DFT results

HSE06@PBE run on cubic rubidium hexafluorogermanate (Rb2GeF6) [No. 225], same cell size and shape as Cs2GeF6 finished: calculated band gap = 8.28 eV
HSE06+D3(BJ) run on tetragonal TiTaS [No. 129] finished: DOS within ~0.4 eV of EF = 0.346 states/eV per atom, ω_max(Γ) of the simulation cell = 397.5 1/cm
DFT-PBEsol run on rhombohedral ordered RhAsSe0.75S0.25 [No. 146] finished: static relative permittivity = 25.5
DFT-r2SCAN run on Sc2SnSiO7 [Cm] (remark: without LO-TO splitting) finished: highest phonon wavenumber at q = 0 (without LO–TO splitting) = 1076 1/cm
DFT-PBEsol run on trigonal MoHgInF6 [No. 149] finished: magnetization M = 0.11 Bohr magnetons per atom
PET-MAD-S 1.6 (machine-learned potential) run on Hf3Zr3Rh4Cu2 [I4/mmm] finished: cell volume per atom = 17.4 Å3/atom
MEAM (force field) run on dhcp Pd [P63/mmc], -0.8% uniaxial strain along [11-20] finished: cell volume per atom = 14.7 Å3/atom; vs lab value: unstrained Pd (Fm-3m): volume 14.71 Å³/atom (diffraction)
SevenNet-0 (machine-learned potential) run on tetragonal RhIn2 [No. 140] finished: bulk modulus K = 98 GPa